Within DFT (PBEsol), SnInAg<sub>6</sub> [P-6m2] is found to have a volume of 17.9 Å³/atom.
Within r2SCAN meta-GGA, Sn<sub>2</sub>Rh<sub>3</sub>Ca [P6/mmm] is found to have a volume of 19.7 Å³/atom.
Zn<sub>2</sub>Mg<sub>4</sub>Ba<sub>3</sub>Sb<sub>6</sub> [P31m] (-1.6% [11-20] uniaxial strain) was studied in r2SCAN meta-GGA, where its volume equals 31.1 Å³/atom.
WS<sub>3</sub> (tungsten trisulfide) [Pm-3m] (-0.5% [111] uniaxial strain) was studied in GFN1-xTB (tight binding) (remark: doubtful: the k-mesh, or the interpolation on it, may be too coarse), where its volume equals 25.4 Å³/atom.
Within HSE06 hybrid DFT, Cd<sub>3</sub>BeTe<sub>4</sub> [I-42m] is found to have a volume of 31.5 Å³/atom.
KRbH<sub>2</sub>S<sub>2</sub>O<sub>6</sub> [P1] (+3% [001] uniaxial strain) was studied in HSE06 hybrid DFT, where its volume equals 15.3 Å³/atom.
L12 Pd<sub>3</sub>Fe (↑↓↑↓ spin stacking of (001) planes) was studied in r2SCAN meta-GGA, where its volume equals 14.4 Å³/atom.
Nb3VO10 [P1] (-1.6% biaxial strain in the (001) plane) was studied in PET-OMAD-S (machine-learned potential), where its volume equals 11.3 Å³/atom.
Within r2SCAN meta-GGA, TiTaCo [Fmmm] is found to have a volume of 15.0 Å³/atom.
BAl<sub>4</sub>NAs<sub>4</sub> [Imm2] was studied in SevenNet-0 (machine-learned potential), where its volume equals 18.7 Å³/atom.
Within SevenNet-l3i5 (machine-learned potential), InGaSbAs [Cm] (at 1.5 GPa) is found to have a volume of 28.9 Å³/atom.
Within r2SCAN meta-GGA, YbKBr<sub>3</sub> [Pm-3m] is found to have a volume of 35.0 Å³/atom.
Within r2SCAN meta-GGA, VAg<sub>2</sub>LiS<sub>3</sub>Se [Cm] is found to have a volume of 27.0 Å³/atom.
MoTi<sub>2</sub>Si<sub>2</sub> [P4/mbm] was studied in PET-OMat-S (machine-learned potential), where its volume equals 14.9 Å³/atom.
Within r2SCAN meta-GGA, Al<sub>4</sub>CdP<sub>4</sub>S [R3m] is found to have a volume of 21.2 Å³/atom.
Cu<sub>3</sub>Se<sub>2</sub> [R32] (at p = 16 GPa) was studied in DFT (PBEsol), where its volume equals 14.2 Å³/atom. Experimentally, Cu3Se2 (P-421m) at ambient pressure has a volume of 17.56 Å³/atom (diffraction).
GdO<sub>2</sub> [Fm-3m] was studied in SevenNet-l3i5 (machine-learned potential), where its volume equals 13.9 Å³/atom.
Within SevenNet-0 (machine-learned potential), ZrC12 [Fm-3m] is found to have a volume of 5.6 Å³/atom.
Within r2SCAN meta-GGA, TeSe [Fm-3m] is found to have a volume of 27.1 Å³/atom.
Within rev-vdW-DF2, AgGaSTe [R3m] is found to have a volume of 24.1 Å³/atom.
NiCoCu<sub>6</sub> [P-6m2] was studied in DFT (PBEsol), where its volume equals 11.0 Å³/atom.
B2 MnNi [Pm-3m] was studied in MEAM (force field), where its volume equals 11.7 Å³/atom. In experiments on it, the volume is 13.23 Å³/atom (diffraction).
Within HSE06 hybrid DFT, LiCa2AgCl6 [R3] (+2% biaxial strain in the (0001) plane) is found to have a volume of 25.5 Å³/atom.
AgCoTi<sub>6</sub> [I4/mmm] was studied in r²SCAN+rVV10, where its volume equals 15.8 Å³/atom.